DFT results

formula & symmetry & method & result & experiment \\
\hline
RbBaBi & P63/mmc & r2SCAN+rVV10 & density ρ 5.77 g/cm³; signed distance to the hull of all other phases (positive above) -63 meV/atom; atomization energy per atom 2.80 eV/atom & - \\
elpasolite GaKCs₂F₆ & - & r2SCAN+rVV10 & rigidity modulus 22 GPa; tensile modulus 57 GPa & - \\
cubic NiPtC₆N₆ & Fm3̄m & r²SCAN & theoretical band gap 3.76 eV & - \\
monoclinic Os₃CoLaB₄ & P2 & r²SCAN & maximum local magnetic moment 0.72 μB; μ0M 0.00 T; absolute value of the spin polarization at EF 0.0 %; magnetic energy difference ΔE = E_other − EFM (lowest-energy other order) -5 meV per magnetic atom & - \\
rhombohedral Ni₂Co₂RbAs₂ & R3̄m & r²SCAN & density ρ 6.35 g/cm³; atomization energy per atom 3.83 eV/atom; electronic DOS g(EF) 0.66 per eV per atom & - \\
monoclinic RuO₄ & C2/c & r²SCAN & density ρ 3.50 g/cm³; signed distance to the hull of all other phases (positive above) 55 meV/atom; atomization energy per atom 4.21 eV/atom & density = 3.29 g/cm³ (monoclinic, relative density) \\
trigonal RuCoBa₂O₆ & P3̄m1 & r2SCAN+U & enthalpy of formation -2.10 eV/atom & - \\
tetragonal Ta₃B₂ & P4/mbm & PBE & mean atomic volume 12.7 Å^3/atom & - \\
tetragonal Cu₂Rh₄P₃ & I4/mmm & r²SCAN & density ρ 8.44 g/cm³; atomization energy per atom 4.97 eV/atom; electronic DOS g(EF) 0.418 per eV per atom & - \\
tetragonal AlGaCdS₄ & I4̄ & a learned potential, harmonic, on a structure that the potential relaxed and DFT didn't & frequency of the softest zone-centre optic mode with a machine-learning interatomic potential (negative when imaginary) 87 1/cm; MLIP highest zone-center phonon frequency without the non-analytical correction 460 1/cm; minimum phonon frequency over cell-doubling q-points with a machine-learned interatomic potential (negative values denote imaginary frequencies) 47 1/cm; most negative phonon frequency (MLIP, 0 if no imaginary modes) 0 1/cm; maximum phonon frequency (machine-learning potential) 498 1/cm; average phonon frequency from a machine-learning interatomic potential 243 1/cm & - \\
ThRu2B2 & Fddd & r²SCAN & density ρ 10.19 g/cm³; atomization energy per atom 6.82 eV/atom; electronic DOS g(EF) 0.28 per eV per atom & - \\
BaZnSi & P63/mmc & HSE06 & enthalpy of formation -0.42 eV/atom & - \\
monoclinic NaAsSe₂ & Cc & HSE06 & theoretical smallest direct gap 1.77 eV & NaAsSe2 (Pc): band gap = 1.75 eV (powder, optical absorption edge) \\
tetragonal In₂CdSe₄ & I4̄2m & r2SCAN+rVV10 & mean atomic volume 28.4 Å^3/atom & - \\
monoclinic MoLiF₄ & C2/m & r²SCAN & mean atomic volume 12.3 Å^3/atom & - \\
trigonal CrLiCs₂Cl₆ & P3̄m1 & r2SCAN+U+rVV10 & density ρ 3.41 g/cm³; signed distance to the hull of all other phases (positive above) -29 meV/atom & - \\